Calculated properties

CHGNet 0.3.0 (machine-learned potential) run on WZr3O8 (P1) finished: average volume per atom = 12 Å³ per atom
PBE run on Pb2Pt (P-3m1), constrained to the PtSb2 lattice finished: N(E) within ~0.2 eV of EF = 0.455 states/eV per atom, average Fermi velocity = 11.57 10⁵ m/s
PBE+D3(BJ) run on Hg2O (Pn-3m) finished: average volume per atom = 24 Å³ per atom
PBE run on cubic perovskite TiSrO3, -2% isotropic strain within the (111) plane finished: theoretical bandgap = 1.9 eV; vs experiment: unstrained TiSrO3 (Pm-3m): band gap 3.2 eV (298 K)
PBEsol run on Mg4Cd3S4Se3 (R3m), -2.4% isotropic strain within the (11-20) plane finished: εzz (z normal to the (11-20) plane) = 2.521 %
PBE run on alpha-quartz SiO2 (P3_221) finished: theoretical smallest valence-to-conduction band gap at the same k-point = 6.101 eV; vs experiment: SiO2 (P42/mnm): optical gap 8.75 eV (single crystal, 290 K, optical absorption threshold)
PBE run on SnO2 (P3_121), -0.5% isotropic strain within the (10-10) plane finished: unit-cell edge length c = 6.352 Å, density ρ = 4.543 g/cc, average distance from each atom to its closest neighbor = 1.967 Å, shortest O–X distance (X in the first shell) = 1.967 Å, largest O–ligand distance in the first coordination shell = 1.976 Å, εzz (z normal to the (10-10) plane) = 0.548 %; vs experiment: unstrained SnO2 (cassiterite, tetragonal, P42/mnm): density 6.992 g/cm³ (X-ray)
PBEsol run on GaCrO3 (R32), +2.25% isotropic strain within the (0001) plane finished: a-axis lattice constant = 5.109 Å, unit-cell edge length c = 13.04 Å, density ρ = 5.737 g/cc, average distance from each atom to its closest neighbor = 1.968 Å, shortest O–X distance (X in the first shell) = 1.958 Å, largest O–ligand distance in the first coordination shell = 2.078 Å